Computed values

When GdY2Cd3 in P4/mmm, tetragonal is calculated with r2SCAN, the largest atomic moment is 7.40 μB, the magnetisation is 0.60 T, the size of the spin polarisation at Fermi level is 15 % and the lead of parallel spins over the best other order is 8 meV per magnetic atom.
We ran r2SCAN+U on Mn2SbO6 in Cm, monoclinic and found that its density is 5.37 g/cm³.
When Eu2Ir2Br in P-6m2, hexagonal is calculated with r2SCAN, the density is 9.56 g/cm³, the energy above competing phases is -36 meV/atom, the cohesive energy is 5.10 eV/atom and the states at Fermi level is 0.66 per eV per atom.
We ran r2SCAN on ThIrGa3 in I4mm and found that its density is 10.91 g/cm³, its energy above competing phases is 35 meV/atom, its cohesive energy is 5.04 eV/atom and its states at Fermi level is 0.44 per eV per atom.
When Ca2Pd8As in P4/mmm, tetragonal (compare: mixture) is calculated with LDA against the same mixture, the energy in LDA above the mixture of its competing phases is 32 meV per atom.
We ran r2SCAN on AgBiCl6 in C2 and found that its electronic permittivity by r2SCAN is 4.68.
When RhPtGe in Pnma, orthorhombic is calculated with r2SCAN, the density is 12.93 g/cm³, the energy above competing phases is -58 meV/atom, the cohesive energy is 5.51 eV/atom and the states at Fermi level is 0.35 per eV per atom.
When A15 Mo3Si in Pm-3n is calculated with r2SCAN, the volume is 14.6 Å³/atom. Measurements on Mo3Si (Pm-3n) find a volume of 14.61 Å³/atom (diffraction).
We ran r2SCAN on ZnTe–CdTe mixed crystal with 1% CdTe and As impurities at a density of 10^17.5 cm⁻³ (growth conditions: 700 °C, anion share 0.5) (remark: in holes, at the solubility limit) and found that its log10 of the doping limit per cm³ is 19.78.
We ran r2SCAN (Freysoldt) on three-coordinated O vacancy next to the Al dopant in the polar phase of HfO2 (Δμ(O) = −3 eV) and found that its depth of the first electron is 1.50 eV, its relaxation energy of the first electron is 1.08 eV and its binding energy is 1.17 eV.
When Cu2GaAlSe4 in I-4 is calculated with r2SCAN+rVV10, the net moment is 0.00 μB/atom.
We ran an optimally tuned hybrid with spin-orbit coupling on CsGaS2-mC16 in C2/c, monoclinic and found that its calculated band gap is 5.42 eV.
When Lu3InSe6 in Fdd2, orthorhombic is calculated with r2SCAN+rVV10, the volume is 26.5 Å³/atom.
When double perovskite Sr2MgMoO6 in I4/m, tetragonal is calculated with r2SCAN+rVV10, the density is 5.34 g/cm³, the energy above competing phases is -47 meV/atom and the cohesive energy is 5.84 eV/atom.
We ran RPBE on Pd/Ir(111) (ε = −1.5%) and found that its d-band centre is -2.31 eV, its lowest exchange energy with the second layer is 0.76 eV and its height of OH above the scaling line is 0.06 eV.
We ran PBE on D0a NbNi3 and found that its net moment is 0.00 μB/atom.
When Pr3Pd6Ga2 in Fmm2, orthorhombic is calculated with r2SCAN, the density is 8.91 g/cm³, the energy above competing phases is 44 meV/atom and the states at Fermi level is 0.53 per eV per atom.
We ran r2SCAN on Zr3Mo2Ga3B in P63/mcm and found that its calculated band gap is 0.00 eV.
When ZnThTeO6 in P312, trigonal is calculated with r2SCAN+rVV10, the density-of-states mass of the electrons is 0.71 mₑ, the electron mass in the lightest direction is 0.66 mₑ, the electron mass in the heaviest direction is 0.78 mₑ, the electrons' distance to the next band at their edge is 1.96 eV, the density-of-states mass of the holes is 7.57 mₑ and the hole mass in the lightest direction is 2.65 mₑ.
We ran HSE06 on TlMgGaS4 in I-4 and found that its calculated band gap is 2.64 eV.
When SiC: 4H-SiC with 3 C and 1 H added, and 1 Si removed, in charge state +1, structure 1fb3d9 is calculated with PBEsol, the energy from the start is -9.18 eV.
When phosphorus in silicon (001) strained by +0.5% and exposed to aluminum at Δμ = −0.2 eV is calculated with r2SCAN, the surface energy is 1.31 J/m², the clearing potential is -0.465 eV, the distance to a phase boundary is 0.27 eV and the segregation energy is -0.542 eV.
We ran r2SCAN on HoWSiB2 in P21/m, monoclinic (remark: 4f levels left out) and found that its calculated band gap is 0.00 eV.
When La3CNF2 in P21/m, monoclinic is calculated with r2SCAN, the energy of formation is -2.23 eV/atom.